Crystal & Space group & Theory & Remark & Result & measured \\
\hline
LiLa2CuO2Te2 & P-4m2, #115 & r2SCAN+D4 & - & lowest zone-centre optic mode frequency (negative when imaginary) 64.29 cm^-1; mean electronic dielectric constant ε_∞ 6.927; long-wavelength refractive index n_∞ averaged over polarisation directions 2.632; birefringence Δn (n_e − n_o) -0.122 & - \\
lithium silver strontium arsenide (Li3AgSr4As4) & I-42m, #121 & r²SCAN & doubtful & hole eff. mass (directional harmonic avg.) 0.289 mₑ & - \\
TaW3Se7Te & P3m1, #156 & r2SCAN+D3(BJ) & without LO-TO splitting & maximum zone-center phonon frequency (no LO-TO splitting) 301 cm^-1 & - \\
titanium vanadium silicide (TiV2Si6) & C222, #21 & HSE06 & doubtful: it includes the strain energy of another functional's geometry & formation energy from the elements -0.54 eV/atom & - \\
Li2ZnGeTe4 & I-4, #82 & r²SCAN & without LO-TO splitting & maximum zone-center phonon frequency (no LO-TO splitting) 332 cm^-1 & - \\
Zr2WMo & P4mm & r2SCAN+SOC & doubtful & average electron speed at the Fermi level 3.576 10⁵ m/s & - \\
TaPtCuAl intermetallic & F-43m, #216 & PBEsol & - & lowest zone-centre optic mode frequency (negative when imaginary) 109.6 cm^-1 & - \\
BaPd2Pt2Ag intermetallic & Imm2, #44 & HSEsol & - & volume 18.7 Å3/atom & - \\
CuAgZnTiS4 & I-4, #82 & PBEsol & - & elastic stiffness c13 70.31 GPa; elastic stiffness c33 91.26 GPa; elastic stiffness c44 19.11 GPa; Poisson's ratio ν_H in the Hill approximation 0.405; polycrystalline longitudinal elastic wave velocity v_l 4.835 km/s; polycrystalline shear wave velocity 1.928 km/s & - \\
cesium vanadium nitride (CsVN2) & Fd-3m, #227 & HSE06 & - & lowest zone-centre optic mode frequency (negative when imaginary) 90.18 cm^-1 & - \\
titanium molybdenum nitride (TiMoN) & P31m, #157 & PBEsol & without LO-TO splitting & maximum zone-center phonon frequency (no LO-TO splitting) 643 cm^-1 & - \\
delta-titanium nitride & - & HSE06 & - & volume 9.3 Å3/atom & volume 9.51 Å³/atom (diffraction) \\